* strontium titanium oxide (SrTiO3) (#99), P = 3 GPa: DFT (PBEsol) (remark: without LO-TO splitting) top zone-centre optical mode 554 cm^-1; vs observed: SrTiO3 (cubic perovskite, Pm-3m) at ambient pressure: highest zone-centre phonon = 546 cm⁻¹ (earlier experimental reports)
* ordered Sn0.125Ge0.875 (#38): DFT (PBE) (remark: without LO-TO splitting) top zone-centre optical mode 268 cm^-1; vs observed: Sn0.125Ge0.875 (alloy, diamond cubic, biaxially strained, Fd-3m): highest zone-centre phonon = 295 cm⁻¹ (film, 125 K, Raman spectroscopy)
* KScO2 (I41/amd): DFT (PBEsol) (remark: without LO-TO splitting) top zone-centre optical mode 530 cm^-1
* Nb3CN2 (#164): MACE-MPA-0 (machine-learned potential) (remark: without LO-TO splitting) top zone-centre optical mode 583 cm^-1
* Sr2NBr (#166): DFT (PBE) (remark: without LO-TO splitting) top zone-centre optical mode 359 cm^-1
* SbAlPAs (#25): DFT (PBE) (remark: without LO-TO splitting) top zone-centre optical mode 351 cm^-1
* anatase HfO2: DFT (PBE) (remark: without LO-TO splitting) top zone-centre optical mode 639 cm^-1; vs observed: HfO2 (P21/c): highest zone-centre phonon = 773 cm⁻¹ (Raman scattering)
* cadmium antimonide (CdSb2) (#33): DFT (PBE) (remark: without LO-TO splitting) top zone-centre optical mode 174 cm^-1
* InBTeF4 (#216): SevenNet-l3i5 (machine-learned potential) (remark: without LO-TO splitting) top zone-centre optical mode 989 cm^-1
* aluminum vanadium sulfide (AlVS4) (#65): SevenNet-0 (machine-learned potential) (remark: without LO-TO splitting) top zone-centre optical mode 406 cm^-1
* Cu2ZnTiS4 (I-42m): DFT (PBEsol) (remark: without LO-TO splitting) top zone-centre optical mode 411 cm^-1
* ordered Sc0.5In0.5N (#166), -4.5% strain along [0001], no Poisson relaxation: r2SCAN meta-GGA (remark: without LO-TO splitting) top zone-centre optical mode 632 cm^-1